## AgAlS2 in P3m1
HSE06 with spin-orbit coupling results
calculated band gap: 2.8 eV
expt.: AgAlS2 (I-42d): band gap 3.19 eV (the energy of the direct band-edge exciton, at 300 K, by thermoreflectance spectroscopy, on a single crystal)

## Bi₃AsS₆ in P2₁/m
r2SCAN+rVV10 results
energy of formation: -0.3 eV per atom

## Cs₂BaNb₂O₇ in Fmm2
r2SCAN, without spin-orbit coupling, averaged at 300 K, over all directions results
mean hole mass: 3.43 mₑ

## InMo₃Te₃ in P6₃/m, (11-20)-oriented surface
r2SCAN+rVV10 results
surface energy: 0.3 J/m²

## C₆H₅N₃ in P2₁/m
r2SCAN results
volume: 11 Å³ per atom
expt.: volume 10.31 Å³/atom (120 K, diffraction)

## C₃S₈ in P-1
r2SCAN+rVV10 results
energy of formation: 0.2 eV per atom

## Cd₂Si₂SbAs₃ in C2
r2SCAN+rVV10 results
net moment: 0.0 μB per atom

## Sr₃Fe₂O₅ in Immm, (001)-oriented surface
r2SCAN+U results
ionization potential: 2.8 eV

## MgZn₇Sn₈As₁₆ in I-4, (101)-oriented surface
r2SCAN results
remark: may be polar
surface energy: 0.8 J/m²

## CuGe₂As₃ in Cc, (001)-oriented surface, sites: 1
RPA, on RPBE's structures results
adsorption energy of H in the RPA: -0.59 eV
adsorption energy of CH3 in the RPA: -0.23 eV
adsorption energy of H less that of CH3 in the RPA: -0.36 eV

## K2NiF4-type Rb₂MnF₄
r2SCAN+U results
largest atomic moment: 4.25 μB
magnetisation: 0.00 T
lead of parallel spins over the best other order: -21 meV per magnetic atom

## ordered Ga₀.₇₅Al₀.₂₅N in Cm, Co atom occupying a Ga lattice site
r2SCAN, against HSE06's band edges results
defect's donor level, below the conduction-band bottom: 2.90 eV
defect's acceptor level, above the valence-band top: 2.00 eV
defect's deepest level, from the nearer band edge: 1.73 eV